Relaxed structures from a DFT study of Ir on Si's site in Si2ON2 (Cmc21)

They can include metastable forms and reference structures, such as a clean host or a free molecule. Learned potentials proposed many of the starting structures, and made any amorphous part.

A periodic cell (IrN32O16Si31, charge -1), relaxed in r2SCAN with forces of up to 0.25 eV/Å left:
80
Lattice="8.8846 -5.5009 0 -8.8846 -5.5009 0 0 -5.5009 -9.712" pbc="T T T"
Si -2.984 -12.837 -9.698
Si -1.533 -10.142 -9.688
Si -2.855 -7.38 -9.694
Si 7.187 -10.024 -9.559
O 4.435 -12.63 -9.54
O -4.536 -12.407 -9.545
O 0.054 -9.866 -9.464
N 2.505 -14.477 -8.987
N 1.944 -11.744 -9.001
N 2.594 -9.001 -9.003
N 1.764 -6.365 -9.024
O -0.352 -14.942 -8.865
N -1.979 -11.644 -8.94
N 6.866 -11.603 -8.915
N -2.436 -8.88 -8.933
N 6.054 -8.876 -8.942
Si -6.022 -9.146 -7.351
Si 1.577 -11.889 -7.326
Si -1.568 -11.798 -7.275
Si -2.862 -9.05 -7.271
Si 2.842 -9.1 -7.303
Si 1.505 -6.352 -7.349
Si -1.621 -6.264 -7.256
Si 5.925 -9.01 -7.231
O -0.005 -12.155 -7.055
O -4.428 -9.419 -7.07
O -0.064 -6.601 -6.978
O 4.387 -9.364 -6.873
N 2.505 -13.131 -6.575
N -6.91 -10.386 -6.566
N 1.934 -10.368 -6.58
N 2.429 -7.597 -6.57
N -2.507 -13.009 -6.502
N -1.916 -10.278 -6.505
N 6.862 -10.266 -6.5
N -2.527 -7.533 -6.51
Si 1.615 -10.227 -4.892
Si -6.015 -7.503 -4.912
Si 2.882 -7.464 -4.916
Si 1.593 -4.744 -4.906
Si -1.564 -4.623 -4.858
Si -1.524 -10.116 -4.836
Si -2.873 -7.385 -4.836
Si 6.043 -7.345 -4.821
O 0.027 -4.38 -4.655
O 0.057 -9.828 -4.611
O -4.458 -7.137 -4.6
O 4.448 -7.071 -4.638
N 1.901 -11.789 -4.205
N -6.344 -9.024 -4.151
N 2.599 -8.996 -4.181
N -2.424 -8.867 -4.063
N 6.503 -8.832 -4.079
N 1.927 -6.256 -4.136
N -1.988 -6.114 -4.08
N -1.931 -11.597 -4.037
Si 2.99 -9.134 -2.5
Si -7.195 -6.376 -2.5
Si 1.566 -6.405 -2.463
Si 2.9 -3.669 -2.475
Si -2.837 -9.029 -2.397
Si -1.585 -6.287 -2.414
Si 7.386 -6.214 -2.359
Si -2.739 -3.481 -2.413
O -4.398 -9.454 -2.223
O 4.58 -9.233 -2.228
O -0.021 -6.681 -2.211
O 0.087 -11.99 -2.13
N 2.317 -10.495 -1.842
N -6.408 -7.695 -1.729
N 2.459 -7.666 -1.719
N 1.981 -4.907 -1.707
N -1.876 -4.762 -1.656
N -1.878 -10.211 -1.578
N -2.543 -7.5 -1.65
N 6.508 -7.492 -1.626
Ir 1.182 -10.174 -0.19
Si 2.826 -1.947 -0.06
Si 2.858 -7.51 -0.045
Si 1.624 -4.726 -0.028

A periodic cell (IrN32O16Si31, net moment 1 μB), relaxed in HSE06:
80
Lattice="8.8846 -5.5009 0 -8.8846 -5.5009 0 0 -5.5009 -9.712" pbc="T T T"
Si -1.542 -10.154 -9.702
Si -2.839 -7.395 -9.709
Si 7.124 -10.058 -9.639
O 4.464 -12.588 -9.526
O -4.52 -12.442 -9.545
O 0.038 -9.868 -9.463
O -0.328 -14.914 -9.154
N 2.566 -14.43 -8.952
N 1.955 -11.72 -8.977
N 2.563 -8.982 -8.981
N 1.835 -6.319 -8.998
N -1.977 -11.654 -8.949
N 6.915 -11.619 -8.94
N -2.444 -8.892 -8.945
N 6.091 -8.884 -8.946
Si 1.57 -11.873 -7.307
Si -1.57 -11.809 -7.284
Si -5.979 -9.117 -7.291
Si -2.838 -9.053 -7.276
Si 2.847 -9.106 -7.286
Si 1.546 -6.355 -7.302
Si -1.595 -6.274 -7.27
Si 5.931 -9.026 -7.24
O -0.007 -12.178 -7.067
O -4.402 -9.408 -7.035
O -0.031 -6.6 -7.007
O 4.395 -9.392 -6.899
N 2.504 -13.109 -6.55
N -6.896 -10.367 -6.554
N 1.925 -10.358 -6.557
N -2.516 -13.022 -6.515
N -1.902 -10.288 -6.52
N 6.902 -10.267 -6.529
N 2.453 -7.601 -6.543
N -2.502 -7.534 -6.525
Si 1.594 -10.21 -4.875
Si -6.006 -7.475 -4.887
Si 2.882 -7.455 -4.883
Si -2.866 -7.39 -4.853
Si 1.588 -4.723 -4.888
Si -1.562 -4.635 -4.867
Si -1.537 -10.134 -4.847
Si 6.031 -7.371 -4.836
O 0.024 -4.372 -4.657
O 0.038 -9.841 -4.593
O -4.446 -7.122 -4.611
O 4.446 -7.09 -4.62
N 1.925 -11.75 -4.161
N -1.941 -11.624 -4.067
N -6.363 -8.992 -4.137
N 2.56 -8.98 -4.142
N -2.447 -8.884 -4.09
N 6.466 -8.866 -4.092
N 1.938 -6.232 -4.12
N -1.972 -6.13 -4.096
Si 2.965 -9.11 -2.474
Si -7.25 -6.389 -2.482
Si 1.562 -6.388 -2.451
Si 2.881 -3.654 -2.466
Si -2.865 -9.036 -2.429
Si -1.578 -6.305 -2.428
Si 7.347 -6.252 -2.395
Si -2.776 -3.522 -2.425
O -4.424 -9.428 -2.223
O 4.541 -9.309 -2.204
O -0.015 -6.685 -2.211
O 0.045 -12.016 -2.145
N 2.203 -10.457 -1.772
N -6.422 -7.673 -1.712
N 2.469 -7.642 -1.691
N -2.532 -7.524 -1.665
N 6.476 -7.528 -1.651
N 1.97 -4.891 -1.691
N -1.892 -4.787 -1.666
N -1.943 -10.254 -1.627
Ir 1.292 -10.132 -0.074
Si 2.846 -1.962 -0.052
Si 2.895 -7.442 -0.032
Si -2.963 -7.347 -0.002
Si 1.604 -4.711 -0.017

A periodic cell (IrN32O16Si31, charge -1), relaxed in HSE06 with forces of up to 0.12 eV/Å left:
80
Lattice="8.8846 -5.5009 0 -8.8846 -5.5009 0 0 -5.5009 -9.712" pbc="T T T"
Si -2.993 -12.836 -9.676
Si -1.543 -10.141 -9.673
Si -2.843 -7.384 -9.693
O 4.439 -12.656 -9.627
O -4.559 -12.468 -9.519
Si 7.201 -10.042 -9.535
O 0.049 -9.906 -9.455
N 2.504 -14.519 -9
N 1.962 -11.769 -8.996
N 2.57 -9.02 -8.996
N 1.741 -6.36 -9.015
O -0.284 -15.11 -8.901
N -2.012 -11.627 -8.919
N 6.816 -11.604 -8.881
N -2.431 -8.876 -8.914
N 6.13 -8.849 -8.904
Si -6.03 -9.17 -7.36
Si 1.58 -11.901 -7.327
Si -1.572 -11.787 -7.263
Si -2.871 -9.05 -7.255
Si 2.846 -9.109 -7.303
Si 1.484 -6.363 -7.343
Si 5.944 -9 -7.21
Si -1.633 -6.267 -7.238
O -0.007 -12.141 -7.071
O -4.434 -9.426 -7.065
O -0.08 -6.622 -6.955
O 4.398 -9.345 -6.892
N 2.488 -13.155 -6.577
N -6.916 -10.403 -6.56
N 1.957 -10.388 -6.575
N 2.428 -7.606 -6.572
N -2.486 -13.002 -6.475
N -1.92 -10.274 -6.481
N 6.863 -10.265 -6.48
N -2.543 -7.535 -6.489
Si 1.627 -10.229 -4.894
Si -6.033 -7.526 -4.914
Si 2.909 -7.468 -4.924
Si 1.592 -4.77 -4.9
Si -1.508 -10.101 -4.817
Si -2.893 -7.389 -4.82
Si 6.074 -7.331 -4.797
Si -1.563 -4.633 -4.843
O 0.076 -9.802 -4.616
O -4.481 -7.158 -4.592
O 4.473 -7.063 -4.638
O 0.029 -4.429 -4.635
N 1.88 -11.802 -4.203
N 2.637 -9.009 -4.195
N -6.365 -9.037 -4.145
N 6.55 -8.816 -4.066
N 1.945 -6.277 -4.13
N -2.029 -6.106 -4.063
N -1.879 -11.591 -4.005
N -2.424 -8.864 -4.04
Si 3.051 -9.116 -2.519
Si 1.545 -6.429 -2.466
Si -7.126 -6.348 -2.491
Si 2.873 -3.683 -2.468
Si -2.863 -9.022 -2.376
Si -1.61 -6.288 -2.405
Si -2.674 -3.444 -2.402
Si 7.436 -6.16 -2.32
O -4.424 -9.438 -2.224
O 4.632 -9.047 -2.236
O -0.045 -6.682 -2.234
O 0.167 -11.715 -2.013
N -6.355 -5.033 -1.851
N -6.461 -7.721 -1.713
N 2.393 -7.714 -1.712
N 1.972 -4.935 -1.703
N -2.566 -7.492 -1.631
N 6.649 -7.492 -1.591
N -1.891 -4.766 -1.64
N -1.926 -10.198 -1.546
Ir 1.26 -10.209 -0.306
Si 2.856 -7.545 -0.052
Si 1.618 -4.755 -0.024
Si 2.792 -1.964 -0.041

A periodic cell (IrN32O16Si31, charge -2, net moment 1 μB), relaxed in HSE06 with forces of up to 0.19 eV/Å left:
80
Lattice="8.8846 -5.5009 0 -8.8846 -5.5009 0 0 -5.5009 -9.712" pbc="T T T"
Si -2.89 -12.914 -9.696
Si -1.575 -10.145 -9.703
Si 7.499 -10.189 -9.552
O -4.474 -12.584 -9.481
O 4.409 -12.597 -9.526
O 0.01 -9.846 -9.496
N -2.459 -14.399 -8.958
N 2.447 -14.412 -8.962
N -1.969 -11.65 -8.95
N 1.925 -11.692 -8.99
N 6.889 -11.706 -8.961
N 2.542 -8.972 -8.997
N -2.5 -8.914 -8.964
N 1.763 -6.35 -8.961
O 8.569 -10.164 -8.213
Si -6.025 -9.088 -7.351
Si -1.575 -11.782 -7.281
Si 1.585 -11.839 -7.312
Si 2.891 -9.069 -7.318
Si -2.851 -8.993 -7.277
Si 6.046 -9.045 -7.28
Si 1.533 -6.334 -7.285
Si -1.413 -6.168 -7.338
O 0 -12.094 -7.054
O -4.427 -9.332 -7.059
O 4.464 -9.345 -7.079
O 0.027 -6.754 -6.81
N 1.99 -10.328 -6.564
N 2.527 -7.569 -6.56
N 2.482 -13.087 -6.547
N -2.474 -13.03 -6.512
N -6.859 -10.356 -6.526
N -1.946 -10.274 -6.523
N -2.43 -7.499 -6.548
N 6.825 -10.314 -6.443
Si 1.623 -10.187 -4.888
Si -1.541 -10.129 -4.857
Si -5.98 -7.45 -4.901
Si -2.817 -7.384 -4.892
Si 2.895 -7.422 -4.898
Si 1.602 -4.686 -4.887
Si 6.041 -7.374 -4.842
Si -1.569 -4.644 -4.84
O -4.41 -7.124 -4.65
O 0.048 -9.861 -4.65
O 4.461 -7.074 -4.621
O 0.024 -4.352 -4.646
N 1.973 -11.717 -4.173
N 2.558 -8.937 -4.158
N -1.958 -11.616 -4.078
N -6.352 -8.952 -4.12
N -2.419 -8.876 -4.077
N 6.445 -8.87 -4.077
N 1.957 -6.196 -4.119
N -1.954 -6.137 -4.067
Si 2.89 -9.077 -2.467
Si -7.29 -6.345 -2.496
Si 1.588 -6.331 -2.45
Si -2.799 -9.065 -2.397
Si -1.573 -6.298 -2.412
Si 7.344 -6.279 -2.402
Si 2.916 -3.584 -2.449
Si -2.843 -3.529 -2.421
O 0.018 -12.222 -2.302
O -4.389 -9.399 -2.209
O 4.473 -9.362 -2.209
O 0.006 -6.618 -2.187
N 1.956 -10.331 -1.858
N -6.37 -7.581 -1.708
N 2.491 -7.576 -1.708
N -2.49 -7.535 -1.653
N 6.399 -7.526 -1.669
N -1.937 -4.785 -1.664
N 1.976 -4.823 -1.698
N -1.85 -10.273 -1.616
Ir 1.004 -10.229 -0.136
Si 2.835 -7.475 -0.013
Si 1.586 -4.683 -0.024
Si -2.901 -1.904 0
Si 2.825 -1.921 -0.018

A periodic cell (IrN32O16Si31, charge -3, net moment 2 μB), relaxed in HSE06 with forces of up to 0.26 eV/Å left:
80
Lattice="8.8846 -5.5009 0 -8.8846 -5.5009 0 0 -5.5009 -9.712" pbc="T T T"
Si 2.85 -12.985 -9.705
Si 2.845 -7.418 -9.708
Si 7.528 -10.148 -9.623
O -4.442 -12.608 -9.52
O 4.422 -12.569 -9.525
O 0.008 -9.852 -9.497
N -2.471 -14.412 -8.972
N -1.956 -11.661 -8.964
N 1.926 -11.699 -8.977
N 6.925 -11.692 -9.004
N 2.551 -8.987 -8.987
N -2.501 -8.911 -8.978
N 2.509 -14.421 -8.941
N 1.9 -6.321 -8.917
O 8.518 -10.164 -8.124
Si -1.325 -6.087 -7.399
Si -1.574 -11.793 -7.293
Si 1.588 -11.847 -7.299
Si -5.991 -9.089 -7.335
Si 2.891 -9.076 -7.306
Si 6.045 -9.063 -7.298
Si -2.821 -8.972 -7.283
Si 1.597 -6.337 -7.29
O 0 -12.108 -7.052
O 4.463 -9.357 -7.077
O -4.393 -9.309 -7.018
O 0.075 -6.752 -6.832
N -2.383 -7.482 -6.575
N 2.482 -13.089 -6.529
N -2.482 -13.04 -6.53
N -6.82 -10.357 -6.504
N -1.928 -10.277 -6.546
N 1.984 -10.334 -6.546
N 2.546 -7.586 -6.528
N 6.79 -10.331 -6.432
Si 1.619 -10.186 -4.864
Si -1.546 -10.137 -4.873
Si -5.989 -7.438 -4.884
Si -2.811 -7.381 -4.932
Si 2.898 -7.429 -4.875
Si 6.04 -7.393 -4.858
Si 1.602 -4.686 -4.882
Si -1.581 -4.657 -4.847
O -4.408 -7.122 -4.67
O 0.017 -4.367 -4.66
O 0.039 -9.859 -4.649
O 4.467 -7.08 -4.608
N 1.971 -11.71 -4.143
N -1.951 -11.636 -4.113
N -6.382 -8.936 -4.106
N -2.443 -8.883 -4.115
N 2.552 -8.935 -4.137
N 6.429 -8.887 -4.08
N -1.951 -6.15 -4.073
N 1.966 -6.191 -4.103
Si -7.324 -6.315 -2.456
Si -2.83 -9.074 -2.436
Si 2.846 -9.094 -2.436
Si -1.569 -6.311 -2.421
Si 1.598 -6.332 -2.435
Si 7.306 -6.288 -2.423
Si 2.878 -3.558 -2.436
Si -2.874 -3.549 -2.424
O -0.016 -12.222 -2.306
O -4.426 -9.354 -2.235
O 4.443 -9.393 -2.209
O 0.012 -6.607 -2.195
N 1.863 -10.296 -1.839
N -1.957 -10.309 -1.668
N -6.405 -7.569 -1.684
N -2.475 -7.556 -1.676
N 2.509 -7.567 -1.694
N 6.377 -7.549 -1.687
N -1.947 -4.799 -1.671
N 1.967 -4.819 -1.686
Ir 0.921 -10.163 -0.061
Si -2.868 -7.432 -0.005
Si 1.59 -4.688 -0.009
Si -1.579 -4.647 0
Si -2.889 -1.886 -0.009

A periodic cell (IrN32O16Si31, charge -4, net moment 1 μB), relaxed in HSE06 with forces of up to 0.22 eV/Å left:
80
Lattice="8.8846 -5.5009 0 -8.8846 -5.5009 0 0 -5.5009 -9.712" pbc="T T T"
Si 2.925 -12.958 -9.703
Si -1.61 -10.173 -9.707
Si 1.575 -10.189 -9.71
Si 7.57 -10.207 -9.688
Si 2.817 -7.39 -9.699
O 4.471 -12.423 -9.596
O -4.451 -12.634 -9.529
O -0.018 -9.88 -9.486
N -2.491 -14.467 -8.995
N -1.97 -11.694 -8.969
N 1.947 -11.696 -8.97
N 6.961 -11.728 -8.993
N 2.513 -8.968 -8.979
N -2.542 -8.934 -8.976
N -6.097 -8.908 -8.947
N 1.888 -6.28 -8.923
O 8.499 -10.143 -8.037
Si -1.286 -6.055 -7.405
Si -1.565 -11.823 -7.303
Si 1.599 -11.842 -7.297
Si -5.919 -9.071 -7.326
Si 2.876 -9.058 -7.304
Si 6.042 -9.1 -7.324
Si -2.803 -8.983 -7.266
Si 1.6 -6.297 -7.301
O 0.012 -12.126 -7.064
O 4.447 -9.35 -7.089
O -4.35 -9.321 -6.885
O 0.095 -6.741 -6.803
N -1.903 -10.303 -6.561
N -2.353 -7.502 -6.567
N -2.471 -13.074 -6.545
N 2.496 -13.073 -6.52
N -6.796 -10.329 -6.504
N 1.974 -10.322 -6.539
N 2.546 -7.564 -6.532
N 6.734 -10.37 -6.417
Si -1.552 -10.161 -4.881
Si 1.615 -10.174 -4.852
Si -5.993 -7.418 -4.869
Si -2.81 -7.401 -4.938
Si 2.89 -7.416 -4.878
Si 6.036 -7.424 -4.877
Si -1.595 -4.684 -4.852
Si 1.6 -4.669 -4.892
O -4.404 -7.124 -4.662
O 0.004 -4.378 -4.684
O 0.028 -9.869 -4.645
O 4.468 -7.095 -4.624
N -1.961 -11.665 -4.142
N 1.99 -11.68 -4.117
N -6.416 -8.91 -4.096
N -2.459 -8.911 -4.126
N 2.53 -8.91 -4.131
N 6.42 -8.912 -4.083
N -1.948 -6.176 -4.068
N 1.978 -6.166 -4.1
O -0.031 -12.253 -2.383
Si -2.855 -9.099 -2.447
Si 2.827 -9.076 -2.419
Si -7.359 -6.265 -2.419
Si -1.57 -6.338 -2.417
Si 1.606 -6.316 -2.43
Si 7.296 -6.319 -2.448
Si -2.884 -3.573 -2.427
Si 2.843 -3.524 -2.427
O 4.43 -9.402 -2.227
O -4.46 -9.326 -2.246
O 0.018 -6.605 -2.2
N 1.813 -10.241 -1.828
N -2.021 -10.361 -1.705
N -2.472 -7.587 -1.681
N 6.398 -7.588 -1.689
N -6.432 -7.538 -1.673
N 2.537 -7.531 -1.693
N -1.969 -4.829 -1.668
N 1.944 -4.796 -1.678
Ir 0.874 -10.027 -0.005
Si -2.877 -7.481 -0.008
Si -2.87 -1.883 -0.012

A periodic cell (IrN32O16Si31, charge +3), relaxed in HSE06 with forces of up to 0.25 eV/Å left:
80
Lattice="8.8846 -5.5009 0 -8.8846 -5.5009 0 0 -5.5009 -9.712" pbc="T T T"
Si -1.563 -10.201 -9.709
Ir -7.395 -10.094 -9.681
O -0.196 -15.068 -9.593
O 4.511 -12.557 -9.524
O -4.434 -12.537 -9.494
O 0.005 -9.864 -9.455
N -6.868 -11.702 -8.95
N 1.982 -11.686 -8.953
N 6.959 -11.69 -8.967
N -2.482 -8.955 -8.95
N 2.492 -8.934 -8.957
N -2.611 -14.429 -8.944
N 2.634 -14.386 -8.914
N -1.929 -11.701 -8.948
Si -1.555 -11.848 -7.276
Si 1.571 -11.838 -7.277
Si -2.821 -9.098 -7.274
Si 2.859 -9.101 -7.268
Si -1.604 -6.322 -7.279
Si -5.948 -9.075 -7.163
Si 5.978 -9.07 -7.248
Si 1.544 -6.355 -7.202
O 0.018 -12.209 -7.066
O -0.014 -6.643 -7.101
O -4.406 -9.446 -7.024
O 4.414 -9.411 -7.001
N -2.499 -13.071 -6.52
N 2.521 -13.062 -6.515
N -6.955 -10.315 -6.548
N -1.9 -10.332 -6.525
N 1.918 -10.326 -6.526
N 6.922 -10.319 -6.537
N -2.494 -7.576 -6.536
N 2.497 -7.575 -6.532
Si 1.553 -10.164 -4.859
Si -2.862 -7.426 -4.862
Si 2.894 -7.401 -4.859
Si -1.59 -4.681 -4.862
Si -1.562 -10.178 -4.85
Si -5.986 -7.412 -4.843
Si 6.024 -7.428 -4.849
Si 1.539 -4.663 -4.847
O 0.005 -9.846 -4.56
O -4.432 -7.103 -4.594
O 4.45 -7.099 -4.591
O -0.017 -4.349 -4.635
N -1.928 -11.694 -4.099
N 1.951 -11.676 -4.093
N -6.412 -8.922 -4.112
N -2.501 -8.939 -4.114
N 2.502 -8.925 -4.112
N 6.383 -8.943 -4.1
N -1.946 -6.188 -4.107
N 1.948 -6.174 -4.113
Si -2.902 -9.062 -2.461
Si 2.959 -9.005 -2.489
Si -7.349 -6.442 -2.48
Si 1.537 -6.335 -2.45
Si 2.862 -3.624 -2.457
Si -1.575 -6.349 -2.44
Si 7.281 -6.328 -2.434
Si -2.824 -3.606 -2.43
O -4.464 -9.391 -2.188
O -0.006 -6.692 -2.195
O -0.009 -12.021 -2.104
O 4.464 -9.4 -2.148
N 2.032 -10.367 -1.688
N -2.046 -10.34 -1.676
N -6.413 -7.604 -1.679
N -2.499 -7.585 -1.673
N 2.472 -7.592 -1.665
N 6.444 -7.608 -1.672
N -1.936 -4.85 -1.666
N 1.944 -4.847 -1.675
Si 2.959 -2.008 -0.051
Si -2.858 -7.401 -0.009
Si 2.963 -7.316 -0.048
Si 1.552 -4.684 -0.011
Si 7.075 -4.682 -0.015
Si -2.808 -1.963 -0.01

A periodic cell (IrN32O16Si31, charge -5), relaxed in HSE06 with forces of up to 0.19 eV/Å left:
80
Lattice="8.8846 -5.5009 0 -8.8846 -5.5009 0 0 -5.5009 -9.712" pbc="T T T"
Si 2.848 -12.969 -9.679
Si 1.565 -10.171 -9.692
Si 2.896 -7.419 -9.668
O -4.365 -12.762 -9.62
O 4.419 -12.507 -9.552
O -0.032 -9.855 -9.509
N -2.42 -14.487 -8.998
N -1.947 -11.703 -8.998
N 6.898 -11.709 -9.03
N -2.556 -8.945 -9.007
N 2.571 -14.377 -8.905
N 1.919 -11.673 -8.946
N 2.49 -8.968 -8.932
N -6.622 -11.705 -8.805
O -0.282 -4.8 -8.096
Si -1.247 -6.089 -7.479
Si 6.046 -9.128 -7.354
Si -1.583 -11.83 -7.323
Si 1.583 -11.844 -7.266
Si -5.992 -9.073 -7.316
Si 2.867 -9.08 -7.261
Si -2.838 -8.988 -7.3
Si 1.642 -6.307 -7.296
O -0.013 -12.129 -7.052
O 4.453 -9.396 -7.106
O -4.394 -9.319 -6.959
O 0.122 -6.86 -6.912
N -2.503 -13.086 -6.58
N -1.937 -10.309 -6.592
N -2.377 -7.513 -6.596
N 2.463 -13.079 -6.482
N 6.807 -10.37 -6.466
N -6.829 -10.334 -6.459
N 1.966 -10.338 -6.492
N 2.55 -7.586 -6.494
Si -2.845 -7.407 -4.97
Si -1.575 -10.166 -4.911
Si 2.878 -7.422 -4.859
Si 6.012 -7.438 -4.911
Si -1.596 -4.698 -4.878
Si 1.593 -4.665 -4.854
Si 1.597 -10.21 -4.784
Si -6.047 -7.39 -4.82
O -0.003 -9.859 -4.656
O -4.431 -7.118 -4.672
O 4.456 -7.102 -4.612
O -0.008 -4.396 -4.648
N -2.004 -11.67 -4.192
N -2.502 -8.922 -4.169
N -6.433 -8.906 -4.066
N 2.529 -8.91 -4.129
N 6.396 -8.931 -4.118
N -1.958 -6.191 -4.1
N 1.982 -6.163 -4.079
N 1.937 -11.697 -4.046
Si -2.873 -9.106 -2.488
O 8.771 -6.872 -2.529
Si 7.246 -6.35 -2.497
Si -1.56 -6.344 -2.452
Si -2.901 -3.586 -2.452
Si 2.829 -9.051 -2.429
Si 1.617 -6.302 -2.413
Si 2.818 -3.494 -2.401
O 4.422 -9.418 -2.232
O -4.476 -9.281 -2.248
O 0.025 -6.572 -2.218
Si -7.512 -6.247 -2.186
N 1.807 -10.188 -1.907
N -2.08 -10.395 -1.768
N -2.413 -7.619 -1.719
N 6.333 -7.596 -1.716
N 2.545 -7.511 -1.685
N -1.977 -4.839 -1.697
N 1.951 -4.789 -1.654
N -6.472 -7.548 -1.606
Ir 0.856 -10.348 -0.116
Si -1.278 -10.208 -0.081
Si -2.793 -7.525 -0.045
Si -1.615 -4.674 -0.023
Si -2.909 -1.886 -0.03

A periodic cell (IrN32O16Si31, charge -1, net moment 2 μB), relaxed in HSE06:
80
Lattice="8.8846 -5.5009 0 -8.8846 -5.5009 0 0 -5.5009 -9.712" pbc="T T T"
Si -2.992 -12.853 -9.693
Si -1.553 -10.149 -9.685
Si -2.835 -7.374 -9.699
O 4.487 -12.484 -9.575
Si 7.193 -10.062 -9.585
O -4.553 -12.458 -9.508
O 0.032 -9.878 -9.451
O -0.314 -14.997 -8.961
N 2.685 -14.394 -8.968
N 1.946 -11.732 -8.984
N 2.592 -9.031 -8.987
N 1.689 -6.453 -8.996
N -2 -11.648 -8.936
N 6.925 -11.63 -8.91
N -2.463 -8.886 -8.934
N 6.104 -8.888 -8.938
Si 1.579 -11.887 -7.313
Si -1.567 -11.805 -7.276
Si -5.959 -9.113 -7.327
Si 2.847 -9.113 -7.291
Si -2.84 -9.048 -7.258
Si 1.52 -6.371 -7.321
Si 5.935 -9.023 -7.234
Si -1.589 -6.269 -7.244
O -0.004 -12.17 -7.069
O -4.389 -9.411 -6.974
O 4.397 -9.375 -6.889
O -0.043 -6.581 -6.902
N -6.875 -10.376 -6.58
N 1.937 -10.372 -6.558
N 2.504 -13.119 -6.546
N -2.506 -13.019 -6.503
N -1.889 -10.282 -6.51
N 6.877 -10.269 -6.502
N 2.442 -7.613 -6.547
N -2.497 -7.535 -6.503
Si 1.616 -10.223 -4.874
Si -5.999 -7.489 -4.889
Si 2.88 -7.46 -4.896
Si 1.604 -4.728 -4.916
Si -1.554 -4.63 -4.856
Si -1.525 -10.131 -4.835
Si -2.856 -7.392 -4.832
Si 6.034 -7.363 -4.825
O 0.036 -4.373 -4.672
O 0.054 -9.858 -4.594
O -4.438 -7.14 -4.6
O 4.446 -7.093 -4.628
N 1.948 -11.76 -4.167
N 2.573 -8.982 -4.151
N -1.96 -11.607 -4.051
N -6.351 -9.006 -4.137
N -2.415 -8.875 -4.061
N 6.49 -8.852 -4.077
N 1.938 -6.234 -4.131
N -1.974 -6.12 -4.075
Si 2.971 -9.101 -2.475
Si -7.231 -6.382 -2.478
Si 1.573 -6.386 -2.458
Si 2.894 -3.653 -2.462
Si -2.842 -9.045 -2.398
Si -1.577 -6.303 -2.408
Si 7.372 -6.249 -2.384
Si -2.761 -3.509 -2.412
O 0.058 -12.079 -2.231
O -4.406 -9.447 -2.224
O 4.556 -9.291 -2.215
O -0.011 -6.684 -2.21
N 2.209 -10.443 -1.807
N -6.401 -7.674 -1.709
N 2.504 -7.617 -1.71
N 1.964 -4.885 -1.696
N -1.89 -4.783 -1.651
N -1.89 -10.247 -1.593
N -2.542 -7.517 -1.644
N 6.502 -7.523 -1.635
Ir 1.296 -10.136 -0.101
Si 2.928 -7.435 -0.035
Si 1.603 -4.726 -0.016
Si 2.797 -1.976 -0.025

A periodic cell (IrN32O16Si31, charge +3), relaxed in DD-RSH-CAM with forces of up to 0.39 eV/Å left:
80
Lattice="8.8846 -5.5009 0 -8.8846 -5.5009 0 0 -5.5009 -9.712" pbc="T T T"
Si -1.565 -10.208 -9.706
Ir -7.374 -10.121 -9.671
O -0.18 -15.141 -9.589
O -4.431 -12.608 -9.528
O 4.506 -12.632 -9.549
O 0.008 -9.927 -9.493
N 6.92 -11.682 -8.952
N -2.569 -14.424 -8.931
N 2.585 -14.381 -8.909
N -6.853 -11.698 -8.946
N -1.96 -11.693 -8.936
N 2.009 -11.681 -8.943
N -2.446 -8.945 -8.939
N 2.462 -8.926 -8.947
Si -1.562 -11.838 -7.273
Si 1.574 -11.826 -7.275
Si -2.82 -9.088 -7.273
Si 2.859 -9.086 -7.269
Si -1.614 -6.314 -7.276
Si -5.958 -9.065 -7.161
Si 5.987 -9.061 -7.248
Si 1.541 -6.343 -7.194
O 0.016 -12.134 -7.094
O -4.411 -9.375 -7.07
O -0.017 -6.569 -7.143
O 4.417 -9.337 -7.039
N -2.466 -13.08 -6.505
N 2.485 -13.069 -6.503
N -6.924 -10.322 -6.532
N -1.94 -10.339 -6.511
N 1.958 -10.33 -6.515
N 6.887 -10.328 -6.52
N -2.461 -7.585 -6.519
N 2.457 -7.579 -6.518
Si 1.557 -10.176 -4.858
Si -2.857 -7.436 -4.854
Si 2.886 -7.41 -4.858
Si -1.595 -4.69 -4.856
Si -1.57 -10.188 -4.847
Si -5.991 -7.423 -4.843
Si 6.027 -7.437 -4.846
Si 1.544 -4.671 -4.844
O -0.016 -4.418 -4.665
O 0.003 -9.915 -4.601
O -4.433 -7.171 -4.632
O 4.447 -7.167 -4.627
N -1.964 -11.686 -4.084
N 1.983 -11.672 -4.082
N -6.441 -8.917 -4.097
N -2.467 -8.933 -4.096
N 2.466 -8.918 -4.098
N 6.413 -8.936 -4.085
N -1.976 -6.182 -4.091
N 1.977 -6.167 -4.101
Si -2.889 -9.056 -2.45
Si 2.962 -8.983 -2.492
Si -7.353 -6.446 -2.486
Si 2.865 -3.613 -2.454
Si -1.575 -6.339 -2.434
Si 1.547 -6.321 -2.447
Si 7.271 -6.32 -2.429
Si -2.821 -3.597 -2.425
O 4.464 -9.356 -2.18
O -4.46 -9.319 -2.218
O 0 -6.622 -2.224
O -0.011 -11.97 -2.147
N 2.039 -10.366 -1.663
N -2.07 -10.347 -1.661
N -6.445 -7.608 -1.666
N -2.458 -7.592 -1.659
N 2.456 -7.591 -1.659
N 6.467 -7.612 -1.659
N -1.964 -4.854 -1.654
N 1.982 -4.85 -1.663
Si 2.954 -2.022 -0.05
Si -2.85 -7.414 -0.004
Si 2.959 -7.321 -0.048
Si 1.56 -4.691 -0.009
Si 7.082 -4.688 -0.009
Si -2.807 -1.97 -0.005
